compound  space group  case  method  remark  result  experiment
B2 TiAu  -  -  AM05  -  average DOS within approximately ±0.2 eV of the Fermi level 1.740 states/eV per atom; average Fermi velocity 2.604 10⁵ m/s; maximum atom-resolved spin moment 0.000 μB  TiAu (orthorhombic Pmma): ordered moment 0.15 μB (for Ti, neutron diffraction)
Ti3Si  No. 225  -  LDA  doubtful: the smearing may have much effect on the result  average DOS within approximately ±0.2 eV of the Fermi level 1.474 states/eV per atom; degree of spin polarisation around EF -12.61 %; maximum atom-resolved spin moment 0.456 μB  -
Sc5RhZn4  No. 123  -  PBEsol  -  average DOS within approximately ±0.2 eV of the Fermi level 0.854 states/eV per atom  -
Ta2Ru4NiPt  No. 123  -  PBEsol  -  average DOS within approximately ±0.2 eV of the Fermi level 0.841 states/eV per atom  -
W5Al2C3  R-3m  -  HSE06  -  average DOS within approximately ±0.2 eV of the Fermi level 0.513 states/eV per atom  -
PtNi3SiGe  No. 187  keeping the CoNi3SiGe lattice  r2SCAN  -  average DOS within approximately ±0.2 eV of the Fermi level 0.488 states/eV per atom  -
C15 ZrCo2  Fd-3m  -  LDA  -  average DOS within approximately ±0.2 eV of the Fermi level 1.261 states/eV per atom  -
V2Mo5  No. 12  -  r2SCAN  -  average DOS within approximately ±0.2 eV of the Fermi level 0.526 states/eV per atom; G_VRH 107.4 GPa; Young's modulus (Voigt–Reuss–Hill average) 282.1 GPa; Poisson's ratio (Voigt–Reuss–Hill average) 0.314; polycrystalline longitudinal elastic wave velocity vl 6.535 km/s; transverse elastic wave velocity in the polycrystal 3.406 km/s  -
CuAu5In2  No. 25  biaxially strained by -1% in the (010) plane  WC  doubtful: the k-mesh, or the interpolation on it, may be too coarse  average DOS within approximately ±0.2 eV of the Fermi level 0.327 states/eV per atom  -
Sr4PdAu3  No. 25  -  TM  -  average DOS within approximately ±0.2 eV of the Fermi level 0.497 states/eV per atom  -
Zr2CoNiSi2  No. 12  -  r2SCAN  -  average DOS within approximately ±0.2 eV of the Fermi level 0.534 states/eV per atom; G_VRH 110.9 GPa; Young's modulus (Voigt–Reuss–Hill average) 276.0 GPa; Poisson's ratio (Voigt–Reuss–Hill average) 0.244; polycrystalline longitudinal elastic wave velocity vl 6.992 km/s; transverse elastic wave velocity in the polycrystal 4.067 km/s  -
B19 WIr  -  shear strain of +3.38% between the [001] and [100] directions  HISS  -  average DOS within approximately ±0.2 eV of the Fermi level 0.466 states/eV per atom; average Fermi velocity 6.473 10⁵ m/s  -